Calculated properties

formula, symmetry, case, method, cell volume per atom [A^3/atom], lab value
Na₂Rb₂PBr, "P4mm, tetragonal", -, PET-MAD-S 1.6 (machine-learned potential), 32.8, -
TbAs, Fm-3m, -1.5% biaxial strain in the (001) plane, SevenNet-0 (machine-learned potential), 24.5, unstrained TbAs (Fm-3m): volume = 24.69 Å³/atom (diffraction)
anatase (TiO₂), -, "biaxial ε∥ = -1.5%, (001) plane", Buckingham (force field), 11.2, unstrained TiO2 (I41/amd): volume = 11.36 Å³/atom (diffraction)
Co₆WTa, "P6̄m2, hexagonal", "biaxial ε∥ = +1.5%, (112̄0) plane", PBEsol, 11.5, -
MoRu₆Si₆, "P6/mmm, hexagonal", -, MACE-MPA-0 (machine-learned potential), 14.0, -
FeCoPtNi, Pmmm, -1% biaxial strain in the (001) plane, EAM (force field), 11.7, -
Fe₂V₄LuSi₆, "Immm, orthorhombic", -, PBE, 13.9, -
MoW₅NbTa, "R3m, rhombohedral", "biaxial ε∥ = -0.8%, (0001) plane", SevenNet-l3i5 (machine-learned potential), 16.4, -
wurtzite AlP, "P6₃mc, hexagonal", -, PBEsol, 20.5, -
monoclinic AlGaO₃, "C2/m, monoclinic", -, CHGNet 0.3.0+D3(BJ) (machine-learned potential), 10.2, -
AgCu2Sn, Pmn21, -, PBEsol, 15.4, -
ZnTe, "P6₃mc, hexagonal", -, MACE-MPA-0 (machine-learned potential), 29.9, ZnTe (F-43m): volume = 28.08 Å³/atom (diffraction)